First-principles data

Zr5Pb3 (P63/mcm) by Ziman's formula (on r²SCAN's electron-phonon coupling, with PBEsol's spin-orbit correction) -> rise of the phonon-limited resistivity with temperature at 300 K 0.349 % per K
Ba2Zn3F10 (C2/m) by derived from HSE06, and from the Bethe-Salpeter equation (on r²SCAN's bands, from G0W0's gap), with any spin-orbit correction -> photon energy of the first bright exciton, with its try's spin-orbit shift 8.71 eV
Sr6Sn2ON (Fm-3m) by Meep, on r²SCAN -> wire-grid extinction ratio at 248 nm 17.1 dB, wire-grid transmittance at 248 nm 41 %
Mg3Fe8Al (P3m1) by r²SCAN -> formation energy 0.10 eV per atom
hexagonal GdInO3 by r²SCAN (remark: without LO-TO splitting) -> highest zone-center phonon 635 cm⁻¹; vs experiment: highest zone-centre phonon = 607 cm⁻¹ (powder, Raman scattering)
pyrochlore Y2Hf2O7 by Boltzmann equation in r²SCAN -> mean width of the phonons, as a share of their frequency, at 300 K by the Boltzmann equation in r2SCAN 15.43 %
InGeSe (R-3m) by vdW-DF-cx -> magnetic moment 0.00 μB per atom
SnNb2O6 (C2/c) by DD-r²SCANH with spin-orbit coupling -> excess of the least direct gap over the band gap by DD-r2SCANH 0.12 eV